Q: What does DFT (PBE) give for Ba2 O6 Sn1 Zr1 (#123) (-3% uniaxial strain along [001])?
A: The theoretical bandgap is 2.72 eV.
Measurements on unstrained BaZr0.5Sn0.5O3 (alloy, Pm-3m) find a band gap of 4.2 eV (UV-vis diffuse reflectance at room temperature).

Q: What does HSE06@PBE give for S2 Sn1 (#227)?
A: The theoretical bandgap is 1.98 eV.
When S2 Sn1 (2H) is measured, the band gap is 2.18 eV.